Calculated properties

compound; space group; system; theory; remark; result; measured
MoS₃TeW; -; 2D form, in-plane εxx = εyy = +3.2%; GLLB-SC; -; average electron effective mass 0.35 m_0; -
BrClFH₃Sn; Pnma; -; PBEsol+D3(BJ); doubtful: it includes the strain energy of another functional's geometry; formation enthalpy -0.39 eV per atom; -
Pb₂S₃Sn; Pmmn; -; PBEsol; -; "calculated density 6.950 g/cm³; average nearest-neighbor distance ⟨dNN⟩ 2.842 Å; lattice constant a 4.127 Å; b 12.39 Å; cell parameter along the c axis 5.881 Å; shortest interatomic distance involving Pb 2.905 Å"; -
Cd₃MgSSe₃; P3m1; (0001) biaxial strain, ε = -3%; r²SCAN; -; atomic volume 26.4 Å³/atom; -
Au₅FePdPt; Pmm2; -; MS-PBEl; not the ground state; total magnetic moment per atom 0.46 Bohr magnetons per atom; -
B₂LiNaP₄Rb₄; Cm; -; r²SCAN; -; formation enthalpy -0.55 eV per atom; -
epsilon-FeSi; P213; -3% biaxial strain in the (110) plane; HSEsol; -; calculated min. direct gap 1.397 eV; unstrained FeSi (cubic FeSi (B20), P213): smallest direct gap = 0.07 eV (single crystal, 7 K, spectroscopic ellipsometry)
AlGaIn₂S₄; P1; -; r²SCAN; doubtful; mh* (harmonic average over directions) 0.636 m_0; -
CaCrO₂; P4/mmm; -; r²SCAN; "not the ground state; doubtful"; spin polarisation in the vicinity of the Fermi level 47.11 %; -
S₈TiZr₃; R-3m; pressurized to 1 GPa; HSE06+D3; -; relative volume change -3.859 %; -
InGa3P4; P3m1; -1% biaxial strain in the (10-10) plane; GAM; -; average electron effective mass 0.21 m_0; -
Ti4RuFe3; I4/mmm; -2.25% biaxial strain in the (001) plane; r²SCAN; -; "DOS within ~0.4 eV of EF 0.331 states/eV per atom; E_strain 21.34 meV atom⁻¹; direction-averaged in-plane stress σip (positive for tension) -11.23 GPa"; -
Mn2Mo3Pt2Ni3; P4/mmm; on the lattice of Mn2Fe3Pt2Ni3; PBEsol; -; incompressibility 288 GPa; -
Lu₂S₃ (lutetium sulfide); Pnma; -; rev-vdW-DF2; -; average electron effective mass 0.41 m_0; -
AlAsIn₂P₂; P3m1; (0001) biaxial strain, ε = +0.8%; PET-OMAD-S (machine-learned potential); -; atomic volume 24.8 Å³/atom; -
BaSrRhH5; Imm2; +1.2% uniaxial strain along [100]; EV93; doubtful; mh* (harmonic average over directions) 3.303 m_0; -